Computed values

Nb2Si6Ta (C222, no. 21); DFT-HSE06; calculated E_gap: 0.00 eV
Ge3Pb (P-4m2, no. 115); DFT-PBEsol; compression modulus: 52 GPa
C7H5Br2NO2 (P-1, no. 2), uniaxial [001] strain of -3%; r²SCAN+rVV10; V/N: 11.8 A^3/atom; vs lab value: unstrained C7H5Br2NO2 (P-1): volume 12.35 Å³/atom (293 K, diffraction)
Pb2Mg2SSe3 (P3m1); DFT-r2SCAN; heat of formation: -0.95 eV/atom
Hf3S5Te (P31m, no. 157); rev-vdW-DF2; compression modulus: 32 GPa
CsK2RhO2 (I4/mmm), +3% biaxial strain in the (001) plane; mBJ; highest spin magnetic moment among all atomic sites: 1.436 Bohr magnetons
AlAsS4 (I-4, no. 82); DFT-PBEsol; compression modulus: 20 GPa
Fe2Ni5Pd4Pt (Pm, no. 6), +2.25% equibiaxial strain in (001); MACE-MPA-0 (machine-learned potential); V/N: 13.5 A^3/atom